Computed values

compound & space group & case & observed & method & remark & result \\
\hline
CaPbSnTe$_{3}$ & I4mm, no. 107 & - & - & DFT-HSE06 & - & computed min. direct gap 1.05 eV \\
Zr6CN5 & P-31m & - & - & DFT-r2SCAN & - & mass per unit volume 7.12 g/cm^3; formation energy with respect to competing phases 93 meV per atom; cohesive energy E$_{c}$ 7.20 eV/atom; electronic DOS g(E$_{F}$) 0.24 per eV per atom \\
BaBe$_{8}$As$_{2}$P$_{4}$ & Immm, no. 71 & - & - & r2SCAN+rVV10 & - & mass per unit volume 3.52 g/cm^3; formation energy with respect to competing phases 36 meV per atom; cohesive energy E$_{c}$ 4.02 eV/atom; electronic DOS g(E$_{F}$) 0.04 per eV per atom \\
ScPtBi & F$\bar{4}$3m, no. 216 & - & - & DFT-r2SCAN & - & atomic volume 23 Å3/atom \\
K2Hg3NiO6 & R-3 & - & - & r2SCAN+U & - & E$_{form}$ -0.9 eV/atom \\
SrCaV2O6 & Pmn21 & - & - & DFT-r2SCAN & - & E$_{form}$ -3.0 eV/atom \\
Bi$_{5}$Sn$_{2}$O$_{12}$ & C2/m, no. 12 & - & - & DFT-r2SCAN & the magnetic order is undecided & maximum local magnetic moment 0.15 μ_B; magnetization 0.04 T; absolute DOS spin polarization at E$_{F}$ 6 %; ferromagnetic stabilization energy relative to the lowest competing magnetic order 2 meV per magnetic atom \\
InSb$_{2}$S$_{4}$I & C2/m, no. 12 & - & - & r2SCAN+rVV10 & - & net spin moment 0.0 μ_B/atom \\
O3-LCO & - & - & - & r2SCANh & - & computed bandgap 3.4 eV \\
tetragonal rutile tin dioxide & - & - & band gap 3.8 eV (rutile, powder, UV-vis-NIR diffuse reflectance) & DFT-HSE06 & - & computed bandgap 2.9 eV \\
Pb$_{2}$PoTe & P4/mmm, no. 123 & - & - & DFT-HSE06 & without spin-orbit coupling & computed bandgap 0.7 eV \\
Ba4CrHfMo2O12 & R-3m & - & - & DFT-r2SCAN & - & mass per unit volume 7.23 g/cm^3; formation energy with respect to competing phases 24 meV per atom; cohesive energy E$_{c}$ 6.09 eV/atom; electronic DOS g(E$_{F}$) 0.32 per eV per atom \\
FeRuTe2Se2 & Pm & (010) surface, no spin & - & r2SCAN+rVV10 & - & surface formation energy 1.3 J m⁻² \\
copper(II) tantalate & C2/m, no. 12 & - & - & HSE06, on the structure from r2SCAN+U & - & clamped-ion dielectric permittivity ε(∞) 4.56 \\
strontium metaborate & Pbcn, no. 60 & - & - & DFT-r2SCAN & - & E$_{form}$ -2.9 eV/atom \\
PtHfO4 & Cmmm & (010) surface & - & DFT-r2SCAN & - & ionization potential (IP) 6.1 eV \\